crystal  space group  functional  result  expt.
orthorhombic perovskite GaO3Y  -  DD-r2SCANH with spin-orbit coupling  difference between the lowest direct and fundamental band gaps (E_dir − E_g) in DD-r2SCANH 0.00 eV  -
gadolinium hydroxide (Gd(OH)3)  No. 176  DFT (r2SCAN)  mean atomic volume 9.0 Å3/atom  volume 9.00 Å³/atom (diffraction)
thallium palladium ruthenium chloride Tl2PdRuCl6  No. 225  r2SCAN+rVV10  mean atomic volume 23.6 Å3/atom  -
AuBrHgS  No. 62  r2SCAN+rVV10  net spin moment 0.00 μ_B/atom  -
F5Fr2OTa  No. 8  DD-r2SCANH with spin-orbit coupling  calculated E_gap 9.07 eV  -
LiNbO3-type LiOsO3  R3c  DFT (r2SCAN)  crystal density 8.33 g/cm^3; E_coh 5.16 eV/atom  -
thallium beryllium selenide Tl2BeSe4  No. 121  hybrid DFT (HSE06)  calculated E_gap 0.97 eV  -
rubidium nickel oxide RbNiO2  No. 12  r2SCAN+rVV10  crystal density 3.89 g/cm^3; decomposition energy (negative if stable) 27 meV/atom; E_coh 4.20 eV/atom  -
Mn-Ir-Al compound MnIr2Al4  No. 141  DFT (r2SCAN)  crystal density 8.71 g/cm^3; decomposition energy (negative if stable) 22 meV/atom; E_coh 5.38 eV/atom; Fermi-level density of states 0.39 per eV per atom  -
protactinium osmium rhodium phosphide Pa3Os2RhP3  No. 109  DFT (r2SCAN)  crystal density 12.62 g/cm^3; E_coh 6.70 eV/atom; Fermi-level density of states 0.929 per eV per atom  -
mercury gold sulfide HgAu2S2  No. 92  hybrid DFT (HSE06)  calculated E_gap 1.76 eV  -
BrF2V  No. 141  r2SCAN+U+rVV10  crystal density 3.51 g/cm^3  -